Simulation summary

According to rev-vdW-DF2, Li3NiCoMnO6 (space group No. 5) has a volume of 8 Å³ per atom.
At the BEEF-vdW level, gallium bromide (space group No. 14) shows a lattice constant a of 9.328 Å, a lattice constant b of 5.998 Å, a lattice constant c of 11.656 Å and a cell angle β of 108.13 degrees.
Experimentally, Rh2Si (Pnma) has a = 5.41, b = 3.93, c = 7.38 Å (X-ray diffraction, on the paper's own axes). At the rev-vdW-DF2 level, Rh2Si (space group No. 62) shows a lattice constant a of 5.435 Å, a lattice constant b of 3.947 Å and a lattice constant c of 7.416 Å.
Experiment gives MgMoO4 (C2/m) a formation enthalpy of -341.2 kcal/mol (298 K, EMF). According to B3LYP, wolframite-type MgMoO4 (space group P2/c) has an energy of formation of -2.5 eV per atom.
In experiments on Cs3As (P63cm), the volume is 46.77 Å³/atom (293 K, diffraction). At the PBE level, Cs3As (space group P63cm) shows a volume of 50 Å³ per atom.
As measured, NiCO3 (R-3c) has a formation enthalpy of -664 kJ/mol, or -1.376 eV/atom (298 K). According to optB88-vdW, gaspéite (nickelous carbonate) has an energy of formation of -1.3 eV per atom.
In the lab, RbF (Fm-3m) shows a = 5.64 Å (cF8). At the r2SCAN level, rock-salt rubidium fluoride shows a lattice constant a of 5.640 Å.
At the r²SCAN+D3 level, Na2Zn3(SeO3)4 (space group No. 15) shows a lattice constant a of 11.960 Å, a lattice constant b of 6.687 Å, a lattice constant c of 14.462 Å and a cell angle β of 90.50 degrees.
At the PBE0 level, Bi3(TeO6)(BO3) (space group P63) (on the r2SCAN structure) shows a computed band gap of 4.7 eV.
According to revPBE, lithium magnesium orthophosphate (space group No. 62) (remark: of the electrons alone, at long wavelengths) has a refractive index of 1.63 and a birefringence of 0.0190.
In the lab, KAg2SbS4 (I-42m) shows a = 6.886, c = 8.438 Å (diffraction). At the PBEsol level, KAg2SbS4 (space group No. 121) shows a lattice constant a of 6.699 Å and a lattice constant c of 8.816 Å.
When BaMgF4 (Cmc21) is measured, the volume is 14.43 Å³/atom (10 K, diffraction). At the SCAN level, BaMgF4 (space group Cmc21) shows a volume of 14 Å³ per atom.
At the LAK level, double perovskite caesium sodium bismuth chloride shows an energy of formation of -2.0 eV per atom.
In the lab, ZnMn2O4 (I41/amd) shows a formation enthalpy of -1337 kJ/mol (hetaerolite, 298.15 K). According to B3LYP, spinel zinc manganese oxide has an energy of formation of -2.0 eV per atom.
As measured, NiS2 (Pa-3) has a = 5.688 Å (pyrite type, annealed at 900 C and quenched, X-ray powder diffraction). According to PBEsol, vaesite (nickel disulphide) has a lattice constant a of 5.524 Å.
At the BEEF-vdW level, C14 YOs2 shows a net moment of 0.0 μB per atom.
When CuInO2 (R-3m) is measured, a = 3.29, c = 17.39 Å (3-layer polytype, powder). At the RPBE level, 3R-copper indium oxide shows a lattice constant a of 3.395 Å and a lattice constant c of 17.639 Å.
When Sr(NO3)2 (Pa-3) is measured, the formation enthalpy is -978.2 kJ/mol (298 K). At the PBE level, strontium dinitrate (space group No. 205) shows an energy of formation of -1.1 eV per atom.
As measured, NiS (R3m) has a formation enthalpy of -84.9 kJ/mol (millerite, 298 K). According to RPA, millerite (nickel sulphide) (space group No. 160) (on the r2SCAN structure) has an energy of formation of -0.4 eV per atom.
At the LDA level, BaTm2CuO5 (space group No. 62) (remark: of the electrons alone, at long wavelengths) shows a refractive index of 2.95 and a birefringence of 1.05.
According to vdW-DF2, MnPd (space group Pm-3m) has an energy of formation of -0.3 eV per atom.
In experiments on NaIO4 (I41/a), the formation enthalpy is -429.3 kJ/mol (298.15 K). According to PBE, scheelite-type sodium metaperiodate has an energy of formation of -0.6 eV per atom.
Experimentally, AgI (P63mc) has a formation enthalpy of -14.9 kcal/mol (hexagonal). According to LAK, β-AgI (space group P63mc) has an energy of formation of -0.4 eV per atom.
According to BLYP, sodium trifluoromanganate (space group No. 62) has an energy of formation of -2.7 eV per atom.
Experimentally, Ti4O7 (phase not stated) has an optical gap of 0.25 eV (low-temperature phase, absorption onset near 5 um, optical absorption onset). At the vdW-DF3-opt2 level, tetratitanium heptaoxide (space group No. 2) shows a computed band gap of 0.0 eV.
As measured, Mn5Si3 (P63/mcm) has a formation enthalpy of -48 kcal/mol (D88, 298 K). At the LAK level, D8₈ Mn5Si3 shows an energy of formation of -0.2 eV per atom.
At the rev-vdW-DF2 level, trinickel disulphide (space group No. 155) shows a spin moment of Ni of 0.00 μB.
According to r²SCAN+rVV10, zirconium silicon sulfide (space group No. 129) has a longitudinal speed of sound of 7.36 km/s, a transverse speed of sound of 4.44 km/s and a Debye temperature of 567 K.
In experiments on Ir (Fm-3m), the shear modulus is 210 GPa (fcc), the Young's modulus is 527 GPa (dynamic), the Poisson's ratio is 0.26, the C11 is 600 GPa (fcc, single crystal, 298 K) and the C12 is 242 GPa (single crystal, 300 K). At the MS2 level, iridium shows an isotropic shear modulus of 253 GPa, an isotropic Young's modulus of 627 GPa, an isotropic Poisson's ratio of 0.240, an elastic constant C11 of 669 GPa, an elastic constant C12 of 267 GPa and an elastic constant C13 of 267 GPa.
According to vdW-DF3-opt2, trieuropium tetrasulfide (space group No. 220) has an energy of formation of -2.1 eV per atom.
According to optB86b-vdW, Bi2CdS4 (space group No. 12) has a volume of 24 Å³ per atom.
When FeSO4 (Pnma) is measured, the volume is 11.81 Å³/atom (293 K, diffraction). At the PBE+D3 level, iron(II) sulphate (space group No. 62) (remark: D3 may have made this false) shows a volume of 12 Å³ per atom.